Task: estimate the DFT-PBE result for KB5C (P4mm, #99).
Answer: density 2.47 g/cm³, energy above competing phases -62 meV/atom and cohesive energy 5.85 eV/atom

Q: What does DFT-HSE06 give for thallium(III) oxide (Fddd, #70)?
A: The calculated least direct gap is 0.61 eV.
As measured, Tl2O3 (avicennite, Ia-3) has a band gap of 1.6 eV.

Q: What does r2SCAN+rVV10 give for HgAuI3 (Cc, #9) (no spin)?
A: The volume is 38 Å³/atom.

Q: What does r2SCAN+rVV10 give for IrSBr5 (C2, #5)?
A: The energy of formation is -0.2 eV/atom.

Q: What does DFT-HSE06 give for CsTcBr3 (Pm-3m, #221)?
A: The calculated least direct gap is 2.99 eV and the density is 4.55 g/cm³.

Q: What does constrained RPA (on r2SCAN's bands without spin) give for LiTcO3 (R3c, #161) (bands: r2scan)?
A: The repulsion U in the frontier d bands by constrained RPA is 2.4 eV, the Hund's coupling J in the frontier d bands by constrained RPA is 0.27 eV, the ratio U/W of the frontier d bands by constrained RPA is 0.78 and the ratio of the cost of moving an electron between two ions to its orbitals' spread by hopping is 0.67.

Q: What does an optimally tuned hybrid with spin-orbit coupling give for BiCdO2I (Amm2, #38)?
A: The calculated band gap is 2.9 eV.
In the lab, BiCdO2I (alloy, I4/mmm) shows a band gap of 2.52 eV (nanostructure, optical absorption edge).

Task: estimate the DFT-r2SCAN result for RbAg(NO3)2 (C2, #5).
Answer: density 3.36 g/cm³ and energy above competing phases 33 meV/atom